First-principles data

formula & space group & case & theory & remark & result & experiment \\
\hline
(100) Li$_{4}$Ir$_{3}$Al$_{5}$ surface & #44 & - & r²SCAN & - & surface energy 1.44 J/m² & - \\
Cu2MoTe4 & I-42m & neutral Cu vacancy & r2SCAN+rVV10 & - & change of the net moment by a vacancy 0.00 μB & - \\
BeTe & #186 & - & HSE & - & calculated least direct gap 3.70 eV & BeTe (F-43m): smallest direct gap 4.2 eV \\
orthorhombic LaScO3 & Pnma & - & r2SCAN+rVV10 & - & energy of formation -3.91 eV per atom & - \\
Hf$_{2}$TiTe$_{2}$ & #139 & - & r2SCAN+D4 & - & energy of formation -0.70 eV per atom & - \\
FeB3 & P63/mmc & - & r²SCAN & - & shear modulus 183 GPa; Young's modulus 423 GPa & - \\
Hf$_{5}$ZrN$_{5}$ & #12 & - & r²SCAN & - & net moment 0.00 μB per atom & - \\
Ta$_{3}$NbGa$_{2}$C & #227 & - & r²SCAN & - & density 12.48 g/cm³; cohesive energy 6.70 eV/atom; states at Fermi level 0.26 per eV per atom & - \\
Ga$_{2}$W$_{6}$N$_{9}$ & #189 & - & r²SCAN & - & bulk modulus 175 GPa & - \\
KNaAl$_{2}$Si$_{2}$Te$_{2}$Se$_{6}$ & #1 & - & HSE & - & calculated band gap 2.62 eV & - \\
MgRh2Ga & P63/mmc & (20-23) surface & r²SCAN & - & surface energy 1.52 J/m² & - \\
InVO$_{3}$ & #62 & - & r2SCAN+U & - & calculated band gap 0.94 eV & - \\
LuScAl & #194 & - & a learned potential, on a structure that the potential relaxed and DFT didn't & - & volume by a learned potential, on a structure that it relaxed and DFT didn't 22.53 Å³ per atom; formation energy by a learned potential, on a structure that it relaxed and DFT didn't -0.325 eV per atom; energy above rivals by a learned potential, on a structure that it relaxed and DFT didn't 18 meV per atom & - \\
(110) Li$_{2}$Te$_{2}$O$_{5}$ surface & #60 & - & r²SCAN & - & ionization potential 6.18 eV & - \\
Ni2B & Cmce & (201) surface, no spin & r²SCAN & - & surface energy 2.36 J/m² & - \\
CdAlBS$_{4}$ & #82 & - & r2SCAN+rVV10 & - & bulk modulus 60 GPa & - \\
Ta3Co6Ga2Al & Immm & - & r²SCAN & - & volume 12.9 Å³ per atom & - \\
α-Sr$_{2}$VO$_{4}$ & - & - & SCAN & - & calculated band gap 0.00 eV & Sr2VO4 (I4/mmm): band gap 0.2 eV (film, optical conductivity) \\
Hf$_{3}$NbC$_{4}$ & #194 & - & r²SCAN & - & volume 12.2 Å³ per atom & - \\
CaMgCd2Te4 & I-4 & - & r²SCAN & - & bulk modulus 35 GPa & - \\
Ba$_{4}$Sr$_{4}$Ca$_{4}$H$_{5}$F$_{19}$ & #156 & - & HSE & - & volume 16.7 Å³ per atom & - \\
(12$\bar{3}$1) La$_{2}$Pd$_{12}$P$_{7}$ surface & #174 & - & r2SCAN+rVV10 & - & surface energy 1.19 J/m² & - \\
2H-NbS$_{2}$ & - & - & HSE & - & calculated least direct gap 0.63 eV & - \\
Ba2CdS2F2 & P42/nmc & (112) surface & r²SCAN & - & surface energy 0.50 J/m² & - \\
Zr$_{8}$AuAl$_{2}$Pb$_{4}$N$_{4}$ & #6 & - & GGA-PBEsol & - & density 8.70 g/cm³; energy above competing phases 132 meV/atom; states at Fermi level 0.42 per eV per atom & - \\
Al$_{2}$Te$_{3}$ & #9 & - & HSE & - & calculated band gap 2.14 eV & Al2Te3 (hexagonal, P63mc): band gap 2.3 eV \\
diamond (C) & - & - & a search for hops corrected in HSE06 (with a learned potential, which alone relaxed some or all structures) & here with no correction for the supercell's size & migration barrier for interstitial Cu along the easiest path, by HSE06 0.51 eV & - \\
TbCuTeS & P21/c & (011) surface & r²SCAN & - & surface energy 0.57 J/m² & - \\
SnGe$_{4}$Si$_{3}$ & #38 & - & the study of doping limits (r2SCAN+rVV10, against HSE06's band edges) & - & p-type doping limit above the valence-band top -1.75 eV; n-type doping limit below the conduction-band bottom -0.40 eV & - \\
Na2Ca3(BN2)2(CN2) & P42/nnm & - & r2SCAN0 & - & energy of formation -1.06 eV per atom & - \\
RuCu & #227 & - & r²SCAN & - & largest atomic moment 0.78 μB; magnetisation 0.38 T; size of the spin polarisation at Fermi level 19 %; lead of parallel spins over the best other order 24 meV per magnetic atom & - \\
AgV$_{2}$O$_{6}$ & #2 & - & r2SCAN+U & - & energy of formation -1.86 eV per atom & - \\